First-principles data

BaAuO2 (R-3m) | GGA-PBEsol | calculated electronic band gap: 0.00 eV
C54 TiSi$_{2}$ (Fddd), Si-site Be, 1 in 24 | GGA-PBEsol | substitution energy E$_{sub}$: 1.37 eV
LuPb2SbO6 (C2/m), neutral O interstitial, 30-atom cell | r²SCAN (remark: doubtful: the cell's symmetry or starting geometry may have kept it from a lower structure) | total spin moment per cell: 2 μB | maximum site-projected spin moment: 1.095 μB
TiTe$_{2}$ (P6$_{3}$mc), 2D slab, 4 layers | r²SCAN (remark: doubtful: the result may have an error that comes from the set-up or the analysis) | work function Φ: 4.97 eV [lab value: TiTe2 (1T-CdI2 type, P-3m1): work function = 5.5 eV ((001) face, very-low-energy electron diffraction)]
Au$_{3}$In$_{4}$ (C2/m), neutral B interstitial, 28-atom cell, Au-rich | HSE (remark: doubtful: it includes the strain energy of another functional's geometry) | E$_{f}$: 2.92 eV
Ta$_{4}$WC$_{2}$N$_{3}$ (P3m1), neutral missing N atom (site 3 of 3), 40-atom cell, from the pure elements | HSE (remark: doubtful: it includes the strain energy of another functional's geometry) | E$_{f}$: 4.47 eV
MgGa$_{2}$GeN$_{4}$(100) surface (I-42m), 6.9 Å film | PBEsol+D3 | work function Φ: 5.61 eV
Hf$_{2}$Co$_{2}$In(100) surface (P4/mbm), 10.6 Å film | HSEsol | average DOS within approximately ±0.2 eV of the Fermi level: 0.441 states/eV per atom
Au$_{3}$Sn$_{2}$Sb$_{2}$(110) surface (C2/m), 12.1 Å film | r²SCAN | γ$_{surf}$: 0.57 J/m^2
Rb$_{2}$YScS$_{4}$ (P-3m1) | PET-OMat-S (machine-learned potential) | stiffness matrix element C44: 24.55 GPa | Poisson's ratio from the Hill-averaged bulk and shear moduli: 0.250 | longitudinal wave speed c$_{L}$ in a polycrystal: 4.836 km s⁻¹ | polycrystalline transverse sound velocity: 2.793 km s⁻¹ | θ$_{D}$ from elastic constants: 311.0 K
CdMn2Br6, neutral Mn vacancy in a sheet, 36-atom cell, from the pure elements | HSE (remark: doubtful: it includes the strain energy of another functional's geometry) | E$_{f}$: 5.55 eV
Cd5SeTe4 (I-4m2), (100) surface, 9.1 Å film | PBEsol+D3 (remark: doubtful: it includes the strain energy of another functional's geometry) | γ$_{surf}$: 0.42 J/m^2
Fe4ZnGa (C2/m), (110) surface, 3.5 Å film | HSE | calculated electronic band gap: 0.00 eV
Cs$_{2}$LaLuS$_{4}$ (P-3m1) | DD-r²SCANH | calculated largest gap near E$_{F}$: 3.898 eV | calculated energy separation between the highest filled and lowest empty states: 3.898 eV
SrAl$_{2}$As$_{2}$ (R-3m), neutral Al self-interstitial, 35-atom cell, from the pure elements | WC (remark: doubtful: it includes the strain energy of another functional's geometry) | E$_{f}$: 1.90 eV
In$_{5}$AlN$_{4}$As$_{2}$ (P3m1), In-site Sn (site 1 of 5), 1 in 15 | GGA-PBEsol | substitution energy E$_{sub}$: 0.42 eV